{"formula": "rhombohedral GaInSSe", "sg": "R3m, No. 160", "case": "+1.5% [11-20] uniaxial strain", "xc": "PBE+D3(BJ)", "calculated band-gap energy [eV]": 0.65}
{"formula": "orthorhombic MnGeO4", "sg": "Cmmm, No. 65", "xc": "LDA", "remark": "not the ground state", "DOS near EF (about ±0.2 eV) [states/eV per atom]": 0.103, "near-EF spin polarization [%]": 5.15, "maximum local spin moment [Bohr magnetons]": 2.566}
{"formula": "SrGeCO", "sg": "R3m", "xc": "PBEsol", "atomic volume [A^3/atom]": 18.2}
{"formula": "tetragonal TlInTe2", "sg": "I4/mcm", "xc": "PBEsol", "atomic volume [A^3/atom]": 31.5, "measured": "volume 32.38 Å³/atom (diffraction)"}
{"formula": "La2CuIn", "sg": "P4/mmm", "xc": "MACE-MPA-0 (machine-learned potential)", "B0 [GPa]": 45}
{"formula": "cubic MgAg2In intermetallic", "sg": "Fm-3m, No. 225", "case": "-4.5% [111] uniaxial strain", "xc": "PBE+D3", "atomic volume [A^3/atom]": 18.9}
{"formula": "MgCd2TeO6", "sg": "Fm-3m", "xc": "PBEsol", "atomic volume [A^3/atom]": 11.7}
{"formula": "trigonal lead bismuth oxide (Pb4Bi2O9)", "sg": "P-3m1, No. 164", "xc": "PBE", "ΔHf [eV per atom]": -0.91}
{"formula": "trigonal aluminum gallium arsenide (AlGa2As3)", "sg": "P3m1, No. 156", "xc": "r2SCAN", "a [Å]": 4.011, "unit-cell parameter c [Å]": 9.823, "ρ [g cm⁻³]": 4.745, "mean nearest-neighbour (NN) spacing [Å]": 2.454}
{"formula": "tetragonal RhCoAl4 intermetallic", "sg": "P4/mmm, No. 123", "xc": "MACE-MPA-0 (machine-learned potential)", "single-crystal elastic constant C44 [GPa]": 57.44, "isotropic Poisson ratio (VRH)": 0.282, "longitudinal sound speed in the polycrystalline material [km/s]": 6.857, "transverse wave speed cT in a polycrystalline solid [km/s]": 3.780, "Debye temperature from elastic constants [K]": 500.4}
{"formula": "monoclinic barium calcium cobalt oxide (Ba3CaCo2O6)", "sg": "Cm, No. 8", "xc": "r2SCAN", "maximum local spin moment [Bohr magnetons]": 2.500}
{"formula": "hexagonal ZrTi5 intermetallic", "sg": "P-6m2, No. 187", "case": "+3% [11-20] uniaxial strain", "xc": "PET-MAD-S 1.6 (machine-learned potential)", "atomic volume [A^3/atom]": 18.6}
{"formula": "NbS2Cl2", "case": "sheet, on the lattice of NbS2Br2", "xc": "HSE06@PBE", "calculated smallest valence-to-conduction band gap at the same k-point [eV]": 2.542}
{"formula": "TiSi5N8", "sg": "I-4", "xc": "PET-OMat-S+D3(BJ) (machine-learned potential)", "single-crystal elastic constant C44 [GPa]": 151.2}
{"formula": "Sr2Ni7F18", "sg": "P-1", "xc": "PBE+U", "net spin moment [Bohr magnetons per atom]": 0.07}
{"formula": "zincblende gallium antimonide", "sg": "F-43m, No. 216", "xc": "HSE06", "calculated smallest valence-to-conduction band gap at the same k-point [eV]": 0.708, "measured": "band gap 0.8 eV (80 K, optical absorption edge)"}